| Formula | Symmetry | System | Theory | Ionization potential [eV] | experiment |
|---|---|---|---|---|---|
| (112̄0) delafossite copper indium oxide surface | - | 9.9-Å-thick slab | DFT (r2SCAN) | 4.50 | - |
| (100) ordered Ga₀.₈Al₀.₂P surface | I4̄m2, #119 | 3.9-Å-thick slab | RPBE | 5.47 | - |
| (100) α-cristobalite germania surface | - | 7.4-Å-thick slab | DFT-PBE | 7.51 | - |
| (001) ordered Si₀.₅Ge₀.₅ surface | C2/c, #15 | 11.1 Å layer with hydrogen surface passivation | DFT-PBE | 4.83 | - |
| beta-Ga2O3 | C2/m | (100) surface, 17.9 Å film | DFT-PBEsol | 7.07 | - |
| InI | Cmcm | sheet, 1 layer | rev-vdW-DF2 | 5.04 | - |
| MgSiO3 | C2/m | (001) surface, 22.1 Å film | DFT (LDA) | 6.27 | - |
| GaSb (gallium antimonide) | - | (110) slab, 8.8-Å-thick slab | DFT (LDA) | 4.77 | ionisation energy = 4.91 eV ((110) face) |
| Ge5Si | Imm2 | (010) surface, 12.1 Å film, hydrogen-capped | PW91 | 4.38 | - |
| Mg2ZnO3 | C2/m | (100) surface, 6.4 Å film | HSE06@PBE | 6.56 | - |
| (112̄0) In₃NPSb surface | P3m1, #156 | 4.0-Å-thick slab | DFT-PBEsol | 5.15 | - |
| (112̄0) ordered Hg₀.₂₅Mg₀.₇₅S₀.₅Te₀.₅ surface | P3m1, #156 | 6.5-Å-thick slab | DFT-PBEsol | 5.52 | - |